* monoclinic ordered ScGa0.5Al0.5O3 [#8]: GGA-PBEsol energy of formation -3.00 eV per atom
* GaHO2, nanosheet, with the lattice vectors of AuHO2: HSEsol ionization potential 6.97 eV
* CsPdCoF5 [Imma]: r2SCAN meta-GGA net moment 0.00 μB per atom
* orthorhombic CaMgAsCl [#25]: r2SCAN meta-GGA (remark: doubtful: the gap is so narrow that the bands may be inverted) hole mass (harmonic mean over directions) 0.293 m_e
* ZrMoN2 [P-6m2]: PW91 density of states within about 0.2 eV of the Fermi level 0.268 states/eV per atom, mean Fermi velocity 2.346 10⁵ m/s
* orthorhombic Ti-Ta-Al compound TiTa2Al9 [#69]: GGA-PBEsol density of states within about 0.4 eV of the Fermi level 0.266 states/eV per atom, shear modulus (Hill average) 104.6 GPa, Young's modulus (Hill average) 247.4 GPa
* monoclinic ordered W0.5Mo0.5SeTe [#11], uniaxial strain ε = +0.75% along [100]: DFT-LDA density of states within about 0.4 eV of the Fermi level 0.341 states/eV per atom
* titanium dioxide-II: vdW-DF-C09 lowest optical phonon at the zone centre (negative if imaginary) 152.9 cm⁻¹
* tetragonal ordered Ga0.75Al0.25As [#115]: r²SCAN+D3(BJ) lowest optical phonon at the zone centre (negative if imaginary) 71.47 cm⁻¹
* tetragonal V-Cr-Fe compound V2CrFe [#123]: SevenNet-0 (machine-learned potential) volume 11.9 Å³ per atom
* alpha-alumina [#167], pressure: 15 GPa: PET-MAD-S 1.6 (machine-learned potential) lowest optical phonon at the zone centre (negative if imaginary) 335.7 cm⁻¹
* eta2-AlCu [#12], uniaxial strain ε = -0.8% along [100]: GGA-PBEsol volume 13.7 Å³ per atom [experiment: unstrained AlCu (C2/m): volume 14.03 Å³/atom (diffraction)]
* CsCl-type cesium bromide [#221]: GW (G₀W₀@PBE) theoretical band gap 6.57 eV [experiment: band gap 7.3 eV]
* KNaH2O2 [Pm]: MACE-MPA-0 (machine-learned potential) volume 15.2 Å³ per atom
* CoZnO2 [P3m1], -2% biaxial strain in the (0001) plane: GGA-PBEsol (remark: not the ground state; doubtful: the average over energy may be far from the value at the Fermi level itself, and can even change the other way) density of states within about 0.2 eV of the Fermi level 0.510 states/eV per atom
* Cd2PI [P3m1], +3% uniaxial strain along [11-20]: DFT-LDA volume 29.7 Å³ per atom
* h-BN [P63/mmc]: GFN1-xTB (tight binding) volume 9.2 Å³ per atom [experiment: volume 9.04 Å³/atom (diffraction)]
* FePt [R-3m]: r2SCAN meta-GGA density of states within about 0.2 eV of the Fermi level 0.775 states/eV per atom, mean Fermi velocity 4.566 10⁵ m/s, spin polarisation near the Fermi level -59.85 %, largest spin moment on one atom 3.136 μB [experiment: FePt (chemically ordered): ordered moment 2.8 μB (for Fe, neutron diffraction)]
* CuBO2 [P21/c]: GGA-PBEsol mean electron mass 1.23 electron masses
* PdIr3GeSi3 [Pm]: GGA-PBEsol density 12.00 g/cm³, mean distance to the nearest neighbour 2.414 Å, lattice constant a 5.498 Å, lattice constant b 3.421 Å, lattice constant c 6.178 Å, β of the conventional cell 90.63 °
* trigonal strontium zirconium vanadium sulfide (Sr2ZrVS6) [#164]: GGA-PBE volume 23.0 Å³ per atom
* trigonal GaAl2BN4 [#156]: GGA-PBE volume 9.8 Å³ per atom
* Hf2ZrNbO8 [Pmm2], -0.75% uniaxial strain along [100]: SevenNet-l3i5 (machine-learned potential) energy relative to the unstrained cell 0.388 meV/atom, uniaxial stress, positive in tension -1.456 GPa
* cubic manganese iridium nitride (Mn3IrN) [#221], -0.5% isotropic strain within the (001) plane: SevenNet-0 (machine-learned potential) volume 11.8 Å³ per atom [experiment: unstrained Mn3IrN (Pm-3m): volume 11.98 Å³/atom (diffraction)]